First-principles data

| Crystal | Symmetry | Case | experiment | Theory | Remark | Result |
|---|---|---|---|---|---|---|
| B20 FeSi | - | Rh incorporated on the Fe sublattice, substituted fraction x = 1/32 | - | GGA-PBEsol | - | total spin moment m_s of the cell 0.999 Bohr magnetons; largest on-site spin moment 0.145 Bohr magnetons |
| corundum-type O3Ti2 | - | - | band gap = 0.2 eV (corundum, 298 K) | LDA (VWN) | - | theoretical E_g 0.00 eV |
| Cs2I4Te | I4/mmm, #139 | (101) surface, 19.3 Å slab | - | WC | - | theoretical E_g 1.52 eV |
| DySI | Pmmn | sheet, 1 layer | - | r2SCAN+D3(BJ) | not the ground state | net spin moment 1.67 μB per atom |
| KRhSe2 | P-3m1, #164 | (10-10) surface, 6.6 Å slab | - | GGA-PBEsol | - | γ_surf 0.58 J/m2 |
| Au2BaCa | P4/mmm, #123 | (110) surface, 10.6 Å slab | - | r²SCAN | - | γ_surf 0.56 J/m2 |
| Hg3SSe7Zn5 | Pm, #6 | neutral Li in an interstitial position, 32-site supercell | - | r²SCAN | - | theoretical max. energy gap near E_F 0.649 eV; theoretical electronic gap between occupied and empty levels 0.000 eV |
| K2NiF4-type Ca2O4Si | - | Mo incorporated on the Si sublattice, substituted fraction x = 1/5 | - | r2SCAN+rVV10 | doubtful: the run may have ended in a false, metastable or unconverged electronic or spin state | theoretical max. energy gap near E_F 2.139 eV; theoretical electronic gap between occupied and empty levels 0.000 eV |
| PbTe2Zn | P3m1, #156 | freestanding sheet, 1 monolayer | - | HISS+SOC | doubtful | EA 4.36 eV |
| hexagonal perovskite Ba5Nb4O15 | - | Re incorporated on the Nb sublattice (6-fold site), substituted fraction x = 1/4 | undoped Ba5Nb4O15 (P-3m1): band gap = 3.59 eV (powder, UV-vis diffuse reflectance) | r²SCAN | doubtful | theoretical max. energy gap near E_F 1.608 eV |
| CaH4KRb | I4mm, #107 | - | - | HSE12s | - | theoretical E_g (direct) 4.535 eV |
| γ-Nb5Si3 | - | Cd incorporated on the Nb sublattice (8-fold site), substituted fraction x = 1/20 | - | HSE12s | - | density of states N(E) averaged over approximately E_F ± 0.4 eV 0.495 states/eV per atom |
| AuBa2Sb | - | (110) thin film, about 12 Å thick, orientation given in the ordered crystal's axes, with bismuth in place of the outermost antimony | - | GGA-PBEsol | - | E_vac − E_VBM 3.07 eV |
| In3GaP4 | P-4m2 | neutral In vacancy (site 1 of 2), 32-atom cell, from the pure elements | - | GGA-PBEsol | - | defect formation enthalpy ΔH_f 4.11 eV |
| BiLuO8SbY | C2, #5 | - | - | r²SCAN | - | atomic volume 12.6 A^3/atom |
| Ge2Sn | I4_1/amd, #141 | - | - | GGA-PBEsol | - | density of states N(E) averaged over approximately E_F ± 0.2 eV 0.085 states/eV per atom |
| BaIrGa2 | R-3m | (11-20) surface, 12.8 Å film | - | GGA-PBEsol | - | density of states N(E) averaged over approximately E_F ± 0.2 eV 0.675 states/eV per atom |
| Bi2IrLiO6 | R3, #146 | neutral O vacancy (next to 1 Ir), 30-site supercell | - | r²SCAN | - | density of states N(E) averaged over approximately E_F ± 0.4 eV 0.420 states/eV per atom |
| Br4Cs2I2Ta | I4/mmm, #139 | - | - | r2SCAN+SOC | doubtful: a missing or small moment may come from starting with too little spin, or none | density of states N(E) averaged over approximately E_F ± 0.4 eV 0.638 states/eV per atom |
| Ag2Au3In3 | C2/m, #12 | Sn incorporated on the In sublattice (next to 4 Ag and 6 Au), substituted fraction x = 1/9 | - | GGA-PBEsol | - | ΔE_sub 0.12 eV |
| Co2ScZn | Cmcm, #63 | - | - | r²SCAN | doubtful: it relaxed to a cell whose proportions differ from the given one's by over 8% | atomic volume 13.8 A^3/atom |
| zinc-blende GeSi | - | Cu incorporated on the Si sublattice, substituted fraction x = 1/27 | - | GGA-PBEsol | doubtful | total spin moment m_s of the cell 0.145 Bohr magnetons; largest on-site spin moment 0.015 Bohr magnetons |
| CaSi4Sr | I-4m2, #119 | Na incorporated on the Ca sublattice, substituted fraction x = 1/5 | - | r²SCAN | - | unit-cell edge length a 4.356 Å; cell length c 13.67 Å; ⟨d⟩ from the doped site to its 12 NNs 3.241 Å; relative change in mean atomic volume 0.009 % |
| Sr2Cu2HfSe5 | C2/m | (010) surface, 8.0 Å film | - | HSE06 | - | E_vac − E_VBM 5.18 eV |
| orthorhombic Cu2GeSe3 | - | Te incorporated on the Se sublattice (next to 2 Cu and 2 Ge), substituted fraction x = 1/15 | - | r²SCAN | - | ΔE_sub 0.40 eV |
| Ba2PdPH | P21/m | (010) surface, 6.6 Å film | - | r²SCAN | - | E_vac − E_VBM 2.62 eV |
| C2InSiZr4 | P-6m2, #187 | (11-20) surface, 5.0 Å slab | - | PET-OMat-S (machine-learned potential) | - | γ_surf 1.81 J/m2 |
| B2Ba2CoO6 | C2/m, #12 | - | - | TASK | not the ground state | largest on-site spin moment 2.753 Bohr magnetons |
| In6As5Sb | C2 | neutral Sb-on-In antisite (site 2 of 3), 36-atom cell, from the pure elements | - | r²SCAN | doubtful | defect formation enthalpy ΔH_f 1.88 eV |
| Au2CaGe2 | I4/mmm, #139 | Sb incorporated on the Ge sublattice, substituted fraction x = 1/10 | - | AM05 | doubtful: it includes the strain energy of another functional's geometry | ΔE_sub 0.20 eV |
| CdO8Zn7 | Pmm2, #25 | - | - | r2SCAN+D3(BJ)-ATM | - | theoretical max. energy gap near E_F 0.886 eV; theoretical electronic gap between occupied and empty levels 0.886 eV |
| AlC2Nb4Zn | P-6m2, #187 | neutral Nb vacancy (site 1 of 2), 32-site supercell | - | MS1 | - | density of states N(E) averaged over approximately E_F ± 0.4 eV 0.405 states/eV per atom |